Simulation summary

PET-OMat-S (machine-learned potential) gives Y2Sc3InSb6 (Cm) a polycrystalline shear modulus in the Voigt-Reuss-Hill approximation of 22.90 GPa and a Young's modulus E in the Hill approximation of 60.46 GPa.
r²SCAN predicts that simple cubic Bi has an average volume per atom of 34.5 Å3/atom. Measurements on Bi (R-3m) find a volume of 35.07 Å³/atom (78 K, diffraction).
r²SCAN predicts that RuNi (P4/mmm, tetragonal) has a DOS within ~0.2 eV of EF of 1.226 states/eV per atom and a Fermi-surface average of vF of 4.045 10⁵ m/s.
MACE-MPA-0 (machine-learned potential) predicts that MnFeB₈ (P2/m, monoclinic) has an average volume per atom of 7.1 Å3/atom.
optB88-vdW predicts that Ge₃Si₃N₈ (P6̄, hexagonal) has a calculated minimum vertical band gap of 2.910 eV.
GGA-PBE predicts that monoclinic WO₃ (P2₁/c, monoclinic) (-1.6% isotropic strain within the (001) plane) has a directionally averaged hole effective mass (harmonic mean) of 1.804 m0.
DFT-LDA predicts that CuInI₃Br (Cm, monoclinic) has an average volume per atom of 30.5 Å3/atom.
AM05 predicts that an atomically thin sheet of NbS₂ (with the lattice vectors of NbSe₂) (remark: without LO-TO splitting) has a highest Γ-point phonon frequency of 370 cm^-1.
GGA-PBEsol gives LaBiFe₂O₆ (R32, rhombohedral) a DOS within ~0.2 eV of EF of 0.567 states/eV per atom, a spin polarization near the Fermi level of -61.81 % and a highest spin magnetic moment among all atomic sites of 2.379 μ_B.
RPBE gives SiPb (Fm3̄m, cubic) a D(EF) of 0.611 states/eV per atom and a Fermi-surface average of vF of 13.03 10⁵ m/s.
PET-OMAD-S (machine-learned potential) gives SiGe (P3m1) (+0.8% biaxial strain in the (0001) plane) an average volume per atom of 21.5 Å3/atom.
r²SCAN gives TaNb3N4 (C2/m) (at 10 GPa) a DOS within ~0.2 eV of EF of 0.358 states/eV per atom.